DFT results

According to B3LYP, a neutral antimony-on-aluminum antisite defect (next to 4 Sb) in Al5P2Sb3 [Imm2] (supercell size: 30 atoms) (remark: doubtful) has a calculated largest energy gap near the Fermi level of 0.717 eV and a calculated E_gap (HOMO-LUMO) of 0.717 eV.

According to CAM-B3LYP, a neutral oxygen-site vacancy (site 1 of 3) in GeO5SrZr [C2/c] (supercell size: 32 atoms) has a calculated largest energy gap near the Fermi level of 4.966 eV and a calculated E_gap (HOMO-LUMO) of 3.839 eV.

At the HSE06 level, a neutral O vacancy (next to 2 Li and 2 Nb) in Li2TaNbO6 [Pmm2] (40-atom cell) (remark: doubtful: the moment doesn't fit the electron count, so bands are partly filled on this k-mesh) shows a calculated largest energy gap near the Fermi level of 2.738 eV, a calculated E_gap (HOMO-LUMO) of 0.000 eV, a net spin magnetization integrated over the cell of 1.5 Bohr magnetons and a largest local spin magnetic moment μ_spin of 0.243 Bohr magnetons.

According to M05, CrH6K2Na [Fm-3m] has a calculated largest energy gap near the Fermi level of 4.862 eV, a calculated E_gap (HOMO-LUMO) of 4.862 eV and a largest local spin magnetic moment μ_spin of 3.140 Bohr magnetons.

At the HSE06 level, a neutral nitrogen-site vacancy (next to 3 Al and 3 Sc) in Al2InN6Sc3 [C2/m] (supercell size: 36 atoms) shows a calculated largest energy gap near the Fermi level of 1.279 eV and a calculated E_gap (HOMO-LUMO) of 0.000 eV.

According to HSE06, a neutral P interstitial in K2NaInP2 [C2/c] (24-atom cell) (remark: doubtful: the moment doesn't fit the electron count, so bands are partly filled on this k-mesh) has a calculated largest energy gap near the Fermi level of 0.377 eV, a calculated E_gap (HOMO-LUMO) of 0.000 eV, a net spin magnetization integrated over the cell of 0.500 Bohr magnetons and a largest local spin magnetic moment μ_spin of 0.092 Bohr magnetons.

At the DD-RSH-CAM level, Cs6OTe2 [P-3] shows a calculated largest energy gap near the Fermi level of 3.309 eV and a calculated E_gap (HOMO-LUMO) of 3.309 eV.

When Ge2MgNa4Se6 (C2) is measured, the band gap is 2.53 eV (UV-vis-NIR diffuse reflectance). According to GW (G0W0@HSE06), Ge2MgNa4Se6 [C2] has a calculated largest energy gap near the Fermi level of 3.751 eV and a calculated E_gap (HOMO-LUMO) of 3.751 eV.

When Ba2In2O5 (Ima2) is measured, the optical gap is 2.94 eV (at an unstated temperature, by diffuse reflectance spectroscopy, on a polycrystal). According to PBEsol, titanium substituting for indium (4-fold site) in brownmillerite Ba2In2O5 (substituted fraction x = 1/8) has a calculated largest energy gap near the Fermi level of 0.953 eV and a calculated E_gap (HOMO-LUMO) of 0.000 eV.

At the optB86b-vdW level, a neutral carbon-site vacancy in CLiO2 [P2_1/c] (supercell size: 32 atoms) shows a calculated largest energy gap near the Fermi level of 2.592 eV and a calculated E_gap (HOMO-LUMO) of 2.592 eV.

At the vdW-DF-C09 level, Se substituting for Te in Cd3ZnS3Te [R3m] (1 in 4) shows a calculated largest energy gap near the Fermi level of 0.846 eV and a calculated E_gap (HOMO-LUMO) of 0.846 eV.

According to r2SCAN-L, zirconium substituting for bismuth in tetragonal scheelite BiO4V (substituted fraction x = 1/4) has a calculated largest energy gap near the Fermi level of 1.713 eV and a calculated E_gap (HOMO-LUMO) of 0.105 eV.

According to HSE06, SrPt4As6 [C2/c] has a calculated largest energy gap near the Fermi level of 0.425 eV and a calculated E_gap (HOMO-LUMO) of 0.425 eV.

According to DD-r2SCANH, MgO8Si2Zn3 [Imm2] has a calculated largest energy gap near the Fermi level of 5.848 eV and a calculated E_gap (HOMO-LUMO) of 5.848 eV.

As measured, O2SrZn (Pnma) has a band gap of 3.95 eV (nanostructure, optical absorption edge). At the r2SCAN+D3(BJ)-ATM level, nitrogen substituting for oxygen in O2SrZn [P3_121] (substituted fraction x = 1/18) shows a calculated largest energy gap near the Fermi level of 1.285 eV and a calculated E_gap (HOMO-LUMO) of 1.070 eV.

According to DD-RSH-CAM, a neutral cadmium-site vacancy in Al2CdS3Se [P1] (supercell size: 35 atoms) has a calculated largest energy gap near the Fermi level of 3.215 eV and a calculated E_gap (HOMO-LUMO) of 3.215 eV.

At the M11-L level, KLi2NaS2 [P4mm] shows a calculated largest energy gap near the Fermi level of 2.721 eV and a calculated E_gap (HOMO-LUMO) of 2.721 eV.

At the r2SCAN+rVV10 level, davemaoite (CaO3Si) [Pm-3m] shows a calculated largest energy gap near the Fermi level of 4.848 eV and a calculated E_gap (HOMO-LUMO) of 4.848 eV.

According to HSE06, Ce substituting for Ti in tetragonal PbTiO3 [P4mm] (12.5% Ce) has a calculated largest energy gap near the Fermi level of 2.911 eV and a calculated E_gap (HOMO-LUMO) of 2.911 eV.

At the HSE06 level, strontium substituting for potassium in HgKRbTe [F-43m] (substituted fraction x = 1/8) shows a calculated largest energy gap near the Fermi level of 2.023 eV and a largest local spin magnetic moment μ_spin of 0.075 Bohr magnetons.

At the HSE06 level, a neutral sodium-site vacancy in Be2LiNaP2 [P-3m1] (supercell size: 54 atoms) (remark: doubtful: the k-mesh, or the interpolation on it, may be too coarse) shows a calculated largest energy gap near the Fermi level of 2.271 eV.

According to DD-RSH-CAM, phosphorus substituting for carbon in C2CsCu [P4_2/mmc] (substituted fraction x = 1/16) has a calculated largest energy gap near the Fermi level of 2.055 eV, a calculated E_gap (HOMO-LUMO) of 1.942 eV, a net spin magnetization integrated over the cell of 1 Bohr magnetons and a largest local spin magnetic moment μ_spin of 0.308 Bohr magnetons.

According to PBE0, copper substituting for manganese in Cs2MnSnTe4 [P-1] (substituted fraction x = 1/4) (remark: doubtful: the moment doesn't fit the electron count, so bands are partly filled on this k-mesh) has a calculated largest energy gap near the Fermi level of 1.381 eV, a calculated E_gap (HOMO-LUMO) of 0.000 eV, a net spin magnetization integrated over the cell of 15 Bohr magnetons and a largest local spin magnetic moment μ_spin of 4.467 Bohr magnetons.

When undoped Cu3PSe4 (Pmn21) is measured, the band gap is 1.35 eV (optical band gap). At the HSE06 level, zirconium substituting for copper (site 1 of 2) in Cu3PSe4 [Pmn2_1] (substituted fraction x = 1/12) (remark: doubtful) shows a calculated largest energy gap near the Fermi level of 0.491 eV.

According to HSE06, a neutral Li interstitial in CsLaIn2Br6 [R3] (40-atom cell) has a calculated largest energy gap near the Fermi level of 3.252 eV and a calculated E_gap (HOMO-LUMO) of 0.000 eV.

According to HSE06, N substituting for S in SrTlSCl [R3m] (1 in 7) (remark: doubtful) has a calculated largest energy gap near the Fermi level of 1.712 eV.

As measured, undoped Li0.5Ag0.5GaSe2 (alloy, I-42d) has a band gap of 2.2 eV. According to r2SCAN50, a neutral selenium-on-silver antisite defect in AgGa2LiSe4 [I-4] (supercell size: 32 atoms) has a calculated largest energy gap near the Fermi level of 3.793 eV, a calculated E_gap (HOMO-LUMO) of 3.793 eV, a net spin magnetization integrated over the cell of 1 Bohr magnetons and a largest local spin magnetic moment μ_spin of 0.490 Bohr magnetons.

At the HSE06 level, selenium substituting for niobium in double perovskite AlNbO6Sr2 (substituted fraction x = 1/4) (remark: doubtful) shows a calculated largest energy gap near the Fermi level of 1.481 eV.

Measurements on undoped CdGeP2 (I-42d) find a band gap of 1.8 eV. According to MGGAC, silicon substituting for germanium in chalcopyrite CdGeP2 [I-42d] (substituted fraction x = 1/10) has a calculated largest energy gap near the Fermi level of 1.988 eV and a calculated E_gap (HOMO-LUMO) of 1.988 eV.

At the r²SCAN level, a neutral aluminum-site vacancy (site 2 of 2) in Al3N8Sc5 [P4mm] (supercell size: 32 atoms) (remark: doubtful: the moment doesn't fit the electron count, so bands are partly filled on this k-mesh) shows a calculated largest energy gap near the Fermi level of 0.330 eV and a calculated E_gap (HOMO-LUMO) of 0.000 eV.

According to HSE06, S substituting for O (next to 1 Bi and 2 Ga) in GaBiO4 [Cmmm] (1 in 16) has a calculated largest energy gap near the Fermi level of 1.119 eV and a calculated E_gap (HOMO-LUMO) of 0.040 eV.

At the DSH level, tin substituting for arsenic in AsO3Sc [R3m] (substituted fraction x = 1/7) shows a calculated largest energy gap near the Fermi level of 3.144 eV, a calculated E_gap (HOMO-LUMO) of 2.909 eV, a net spin magnetization integrated over the cell of 1 Bohr magnetons and a largest local spin magnetic moment μ_spin of 0.444 Bohr magnetons.